{"formula": "ScZr₄N", "sg": "C2/c", "case": "spin polarisation off", "xc": "DFT-r2SCAN", "average volume per atom [Å³ per atom]": 20}
{"formula": "Li₃NbO₄", "sg": "I4̄2m", "xc": "DFT-HSE06", "average volume per atom [Å³ per atom]": 11, "expt.": "Li3NbO4 (C2/m): volume 9.39 Å³/atom (20 K, diffraction)"}
{"formula": "FeAl(AsO₄)₂", "sg": "C2", "xc": "r2SCAN+U", "average volume per atom [Å³ per atom]": 16}
{"formula": "Zn₈Ga₄NbSb₃N₁₆", "sg": "P1", "xc": "HSEsol", "average volume per atom [Å³ per atom]": 12}